First-principles data

## 4H-PbI2 (P63mc, hexagonal)
PBEsol+D3(BJ) results
computed band gap Eg: 2.17 eV
experimental value: PbI2 (P63mc): band gap 2.54 eV (nanostructure, 6 nm, 4 K, band-edge exciton photoluminescence peak wavelength)

## Ni2Cu3, (001) surface slab, ≈12-Å-thick layer, film plane {110} in the underlying cubic frame, outermost Cu exchanged for Rh
PBEsol results
computed band gap Eg: 0.00 eV

## Sc2O3 (C2/m, monoclinic), (100)-oriented surface, 22.5-Å-thick slab
HSE06 results
computed band gap Eg: 5.49 eV
experimental value: bulk Sc2O3 (Ia-3): band gap 6.0 eV (approximate)

## Na2CoRuO4 (C2/m, monoclinic)
PBE results
computed band gap Eg: 0.00 eV

## SnGeSeTe (Pm, monoclinic)
PBE0@PBE results
computed band gap Eg: 1.25 eV

## MgCdZn2S4 (P3m1, trigonal), (11-20)-oriented surface, 3.9-Å-thick slab
HSE06@PBE results
computed band gap Eg: 3.99 eV

## Ni, (0001) surface slab, about 8 Å thick, with palladium in place of the outermost nickel
PBE results
computed band gap Eg: 0.00 eV

## YScN2, (110) surface slab, film thickness ~10 Å, {100}-oriented with respect to the parent cubic axes
LDA results
remark: doubtful: the gap is so narrow that the bands may be crossed or inverted
computed band gap Eg: 0.02 eV